DFT results

Crystal, Symmetry, Case, Functional, Remark, Result, experimental value
fcc titanium, -, -, PW91, -, DOS near E_F (about ±0.2 eV) 1.641 states/eV per atom; average Fermi velocity 3.582 10⁵ m/s; unscreened plasma energy averaged over polarisation directions 6.091 eV; direction-averaged resistivity scaling figure of merit (ρ_0λ) 5.210 10⁻¹⁶ Ω m², Ti (P63/mmc): plasma energy = 2.52 eV (Drude fit by eye to infrared optical constants)
Ga2Te3, -, "sheet, on the lattice of In2Te3", DFT-HSE06, doubtful: this k-mesh is coarse for a metal, vacuum work function 5.7 eV, -
ordered WS1.5Se0.5, "Cm, No. 8", +2% biaxial strain in the (100) plane, PET-OMAD-S+D3(BJ) (machine-learned potential), -, volume 18 Å^3/atom, -
CdB4Ga, "Pmmm, No. 47", -, DFT-r2SCAN, -, calculated density 5.997 g/cm³; nearest-neighbor distance averaged over all atoms 2.048 Å; lattice parameter a 3.109 Å; b-axis length 3.713 Å; c 5.405 Å; avg. NN distance at the Ga site (12 neighbors) 2.577 Å, -
Cd2SeSO8, "Pm, No. 6", -, SevenNet-0 (machine-learned potential), -, B_0 53 GPa, -
Ga2AlSbAs2, P3m1, -3% uniaxial strain along [11-20], PET-OMat-S+D3(BJ) (machine-learned potential), -, "ΔE vs. the undeformed cell 6.591 meV per atom; uniaxial stress (+ tensile, − compressive) -2.790 GPa", -
Ca2Cr2O5, "Pbam, No. 55", -2% biaxial strain in the (001) plane, PET-OMat-S (machine-learned potential), not the ground state, volume 12 Å^3/atom, -
A15 niobium-tin, -, -, DFT-PBE, -, volume 19 Å^3/atom, volume = 18.49 Å³/atom (diffraction)
PdNi, "Pmmn, No. 59", no spin, DFT (LDA), -, E − E(FM start) 50.54 meV per Ni atom, -
K2SrCdSb2, "Pmc2_1, No. 26", -, DFT-PBEsol, -, computed band gap E_g 0.4 eV, -
InGa2N3, "P3m1, No. 156", -1.2% uniaxial strain along [1-100], MACE-MPA-0 (machine-learned potential), -, "ΔE vs. the undeformed cell 1.145 meV per atom; uniaxial stress (+ tensile, − compressive) -2.350 GPa", -
bismuth ferrite, "R3m, No. 160", -, DFT (LDA), doubtful: it includes the strain energy of another functional's geometry, heat of formation -1.3 eV atom⁻¹, -
VW, "Cmmm, No. 65", -, DFT-PBE, -, lattice parameter a 3.100 Å; b-axis length 4.447 Å; c 4.307 Å; calculated density 13.13 g/cm³; nearest-neighbor distance averaged over all atoms 2.653 Å, -
ordered Sn0.5Ge2.5N4, "R-3m, No. 166", +2% uniaxial strain along [1-100], HSE06@PBE, -, computed band gap E_g 2.0 eV, -
InGa5P3As3, "P3m1, No. 156", -, PET-OMat-S+D3(BJ) (machine-learned potential), -, second-order elastic constant C44 34.22 GPa, -
beta-indium monoselenide, -, -, r2SCAN+D3(BJ), -, volume 30 Å^3/atom, -
wurtzite aluminum antimonide, -, +0.5% biaxial strain in the (11-20) plane, AM05, -, electron effective mass 0.15 m_0, "unstrained AlSb (zincblende, F-43m): electron mass = 0.39 m_e"
FeI2O6, "P2_1, No. 4", -, PBE+U, -, magnetization M 0.0 Bohr magnetons per atom, -
CdCoO2, "R-3m, No. 166", -, MACE-MPA-0 (machine-learned potential), -, volume 12 Å^3/atom, -
ordered MnTe0.5Se0.5, "R-3m, No. 166", -, DFT-PBEsol, -, maximum site-projected spin moment 3.991 μ_B, -
scrutinyite-type tin dioxide, -, at 8 GPa, HSEsol, -, computed band gap E_g 3.1 eV, "SnO2 (Pbcn): band gap = 3.74 eV (film, optical transmission)"
TaSnS2Se2, "P3m1, No. 156", -1.6% biaxial strain in the (0001) plane, PBE+D3(BJ), -, ε_⊥ (normal to the (0001) plane) 0.898 %, -
In3GaSe3S, "P3m1, No. 156", -, r2SCAN+D3(BJ), -, volume 28 Å^3/atom, -
ordered LiCl0.75Br0.25, "C2/m, No. 12", +1.2% biaxial strain in the (010) plane, DFT-r2SCAN, doubtful, harmonic mean of the directional hole effective masses 1.034 m_0, -
ordered Sc0.5In0.5N, "P4/mmm, No. 123", "+1.5% uniaxial strain along [001], other dimensions held", GW (G₀W₀@LDA), -, computed E_g (direct) 1.596 eV, -
La2BiSb3, "Aem2, No. 39", -3% biaxial strain in the (001) plane, DFT-PBEsol, -, lattice parameter a 17.44 Å; b-axis length 6.192 Å; c 6.365 Å; calculated density 8.236 g/cm³; nearest-neighbor distance averaged over all atoms 3.068 Å; minimum first-shell distance around La 3.169 Å, -
MoSeTe, -, "atomically thin sheet, +2.4% biaxial strain in its plane", DFT-r2SCAN, doubtful, conduction band minimum below the vacuum level 4.7 eV, -
WPO5, "Pnma, No. 62", +1% uniaxial strain along [010], DFT-PBEsol, -, maximum first-shell O–neighbour separation r_max 1.861 Å; average transverse strain -0.339 %, -
cubic hafnium pyrovanadate, "Pa-3, No. 205", +2.4% biaxial strain in the (111) plane, PET-OMat-S (machine-learned potential), -, volume 19 Å^3/atom, unstrained HfV2O7 (Pa-3): volume = 16.77 Å³/atom (diffraction)
Al3PAsBi, Imm2, -, DFT-PBEsol, -, electron effective mass 0.11 m_0, -
ordered In0.5Ga0.5P, "Cm, No. 8", -, DFT (LDA), doubtful: it includes the strain energy of another functional's geometry, heat of formation -0.3 eV atom⁻¹, -
calcium hexafluoroplatinate, "R-3, No. 148", -, DFT-PBE, -, volume 16 Å^3/atom, volume = 14.64 Å³/atom (diffraction)